potassium nitride KN3 [P4/mmm, no. 123] by r2SCAN+rVV10 -> calculated smallest direct gap 4.018 eV
yttrium niobium oxide YNbO4 [P2/c, no. 13], P = 2.5 GPa by CAM-B3LYP -> calculated smallest direct gap 8.586 eV [experiment: YNbO4 (C2/c) at ambient pressure: optical gap = 4.3 eV (luminescence excitation spectrum)]
Y2O2Te [I4/mmm], -0.8% uniaxial strain along [100] by SCAN0 -> calculated smallest direct gap 4.043 eV
ordered Mg0.2Hg0.8Te [I-4m2, no. 119] by HISS -> calculated smallest direct gap 0.784 eV
Al2NP [Pmn2_1, no. 31], (001) in-plane biaxial strain of +1.5% by evGW0@r2SCAN -> calculated smallest direct gap 1.559 eV
ordered Al0.8Ga0.2N [Immm, no. 71] by HSE -> calculated smallest direct gap 4.857 eV
lead zirconium oxide PbZrO3 [P2_1/m, no. 11] by DD-RSH-CAM -> calculated smallest direct gap 4.656 eV
calcium tin selenide CaSnSe2 [R-3m, no. 166], at the lattice parameters of SrSnSe2 by mTASK -> calculated smallest direct gap 2.227 eV
calcium zinc oxide Ca4ZnO5 [I4, no. 79] by HSE -> calculated smallest direct gap 4.910 eV
gold cadmium indium sulfide AuCd2InS4 [I-42m, no. 121] by HISS -> calculated smallest direct gap 1.639 eV, mh* (harmonic average over directions) 0.439 m_0
ordered Mg0.25Cd0.5Hg0.25Te [Pm, no. 6], P = 6 GPa by HSE -> calculated smallest direct gap 1.597 eV
INaO6Sr2 [R-3, no. 148] by rMGGAC -> calculated smallest direct gap 4.135 eV
rhombohedral Al4C3 by GGA-PBEsol -> calculated smallest direct gap 1.902 eV
InAl7N5AsP2 [Pm], +2% uniaxial strain along [010], other dimensions held by sX-LDA (remark: doubtful: the gap is so narrow that the bands may be crossed or inverted) -> calculated smallest direct gap 0.089 eV
CdS2SeZn2 [Imm2, no. 44] by optB88-vdW -> calculated smallest direct gap 0.971 eV
Br2SSr2 [R-3m, no. 166] by DFT-LDA -> calculated smallest direct gap 3.724 eV
Hg2S3Se3Zn4 [P3m1, no. 156] by DD-r2SCANH -> calculated smallest direct gap 1.745 eV
mercury bromide HgBr [I4/mmm, no. 139], at the lattice parameters of HgCl by M06-SX -> calculated smallest direct gap 3.772 eV
Sn4GeTe5 [I4], +2.25% shear strain between [100] and [001] by HSE -> calculated smallest direct gap 0.431 eV, strain energy -1.786 meV atom⁻¹, shear stress -0.081 GPa
ordered Cd0.6Zn0.4S0.8Te0.2 [R3m, no. 160] by r2SCAN0 -> calculated smallest direct gap 2.092 eV
MgZn2Se2Te [P3m1] by MN12-SX -> calculated smallest direct gap 1.444 eV
HfSiO4 [I41/amd], at 5 GPa by HLE17 -> calculated smallest direct gap 5.984 eV
rubidium mercury gallium fluoride RbHgGaF6 [P312, no. 149] by SCAN -> calculated smallest direct gap 3.641 eV
calcium silver rhodium hydride CaAgRhH6 [F-43m, no. 216], uniaxial [001] strain of +0.75% by HSE -> calculated smallest direct gap 4.640 eV
LiCuGa2O4 [P-6m2] by HSE -> calculated smallest direct gap 3.554 eV, mh* (harmonic average over directions) 3.302 m_0
beryllium mercury cadmium sulfide BeHgCdS3 [Imm2, no. 44] by LMBJ -> calculated smallest direct gap 2.070 eV
BeZnPbSiAs4 [I-4] by MN15-L (remark: doubtful: the gap is so narrow that the bands may be crossed or inverted) -> calculated smallest direct gap 0.924 eV
barium sulfide BaS3 [P-42_1m, no. 113], at the lattice parameters of BaSe3 by HSE -> calculated smallest direct gap 2.384 eV [experiment: BaS3 (P-421m): optical gap = 2.6 eV (give or take 0.1, at room temperature, from a Tauc plot of transmittance, on a polycrystalline film)]
scandium gallium oxide ScGaO3 [P6_3/mmc, no. 194] by DFT-LDA -> calculated smallest direct gap 2.965 eV
La2O2Te [I4/mmm, no. 139], uniaxial [110] strain of +2.25% by HSE -> calculated smallest direct gap 2.994 eV
C3InNSn3 [Pm, no. 6] by B1WC -> calculated smallest direct gap 1.417 eV
zinc-blende CdTe, under +4.5% shear between [001] and [110] by MN15 -> calculated smallest direct gap 2.287 eV, strain energy 3.915 meV atom⁻¹, shear stress 0.816 GPa [experiment: unstrained CdTe (F-43m): band gap = 1.44 eV (298 K)]